Computed values

F1 In2 Li3 Se4 (R-3m) by r2SCAN -> cell volume per atom 21.7 A^3/atom
Mn3Ir4Ga (P-6m2) by r2SCAN -> cell volume per atom 14.0 A^3/atom
Fe9 Sn1 (C2/m) by r2SCAN -> cell volume per atom 12.5 A^3/atom
Ru2P2Se (P21) by r²SCAN+rVV10 -> cell volume per atom 15.3 A^3/atom
As1 Nb2 Sn2 Zr3 (I4/m) by r2SCAN -> cell volume per atom 20.0 A^3/atom
Ba3 Nb4 O15 Ru1 (P4/mbm) by r2SCAN -> cell volume per atom 13.7 A^3/atom
Au2S (gold(I) sulfide) (Pn-3m), NM calculation by r²SCAN+rVV10 -> cell volume per atom 24.1 A^3/atom; vs experimental value: Au2S (Pn-3m): volume 21.09 Å³/atom (diffraction)
Ba1 Ni2 O2 (I41/amd) by r2SCAN -> cell volume per atom 16.1 A^3/atom
Cd1 Fe2 Te4 (I-4) by r2SCAN -> cell volume per atom 31.9 A^3/atom
Ga1 Rh1 Sb3 Y1 (P-3m1) by r²SCAN+rVV10 -> cell volume per atom 24.3 A^3/atom
C2 Hf2 N1 Ta1 (Immm) by r2SCAN -> cell volume per atom 11.7 A^3/atom
L10 Ni2FeGa by r2SCAN -> cell volume per atom 11.7 A^3/atom
Ge10 Sr3 (R-3m) by r²SCAN+rVV10 -> cell volume per atom 24.4 A^3/atom
TiAu8 (I4/mmm) by r2SCAN -> cell volume per atom 17.4 A^3/atom
Bi1 C3 Pd5 (P312) by r2SCAN -> cell volume per atom 14.3 A^3/atom
Fe1 Ni6 O7 (Amm2) by r²SCAN+U -> cell volume per atom 9.3 A^3/atom
Ge1 N4 Si2 (I-42d) by r2SCAN -> cell volume per atom 10.1 A^3/atom
AuGaHfO3 (R-3) by r2SCAN -> cell volume per atom 17.2 A^3/atom
Heusler Pd2TiSn by r²SCAN+rVV10 -> cell volume per atom 16.3 A^3/atom
Sc4MgSi2 (Cmcm) by r2SCAN -> cell volume per atom 21.3 A^3/atom
C3 In5 (P2) by r2SCAN -> cell volume per atom 20.9 A^3/atom
Co8 In5 Rh2 Ti5 (R-3m) by r2SCAN -> cell volume per atom 14.5 A^3/atom
ZnGa2Se4 (zinc gallium selenide) (P-42c) by HSE06 -> cell volume per atom 24.5 A^3/atom
Cu3Co4O7 (P3m1) by r²SCAN+U -> cell volume per atom 10.1 A^3/atom